DFT results

Formula & Symmetry & Method & Volume [Å³ per atom] & experiment \\
\hline
ZrCuSiAs-type ZnLaAsO & - & r²SCAN & 19.1 & - \\
Sc2Pt4Al3 & Cmce & r²SCAN & 16.5 & - \\
orthorhombic Mn$_2$OF$_3$ & Imma, #74 & r2SCAN+U & 11.9 & - \\
tetragonal CuDyOSe & P4/nmm, #129 & r²SCAN & 16.3 & - \\
tetragonal Y$_2$CaO$_2$ & I4/mmm, #139 & r2SCAN+rVV10 & 26.1 & - \\
cubic La$_2$SrO$_4$ & Fd$\bar{3}$m, #227 & r²SCAN & 19.6 & - \\
tetragonal PbCaTe$_2$ & P4/mmm, #123 & r²SCAN & 33.8 & - \\
rhombohedral Pd$_2$Rh$_3$ & R$\bar{3}$m, #166 & r2SCAN+rVV10 & 14.0 & - \\
tetragonal PbTl & P4/mmm, #123 & r²SCAN & 30.6 & - \\
monoclinic Mg$_2$Si$_2$SbP$_3$ & C2, #5 & r²SCAN & 22.8 & - \\
ThCu4Al8 & I4/mmm & r²SCAN & 15.4 & - \\
cubic Pd$_4$Li$_3$Te & Im$\bar{3}$m, #229 & r2SCAN+rVV10 & 14.6 & - \\
hexagonal Bi$_2$CoY$_6$ & P$\bar{6}$2m, #189 & revTPSS & 27.2 & - \\
ErMn2Ge2 & I4/mmm & r²SCAN & 17.7 & - \\
monoclinic MgY$_4$S$_7$ & Cm, #8 & r2SCAN+rVV10 & 21.9 & - \\
monoclinic gadolinium molybdate & C2/c, #15 & r2SCAN+U+rVV10 & 13.5 & volume 13.74 Å³/atom (300 K, diffraction) \\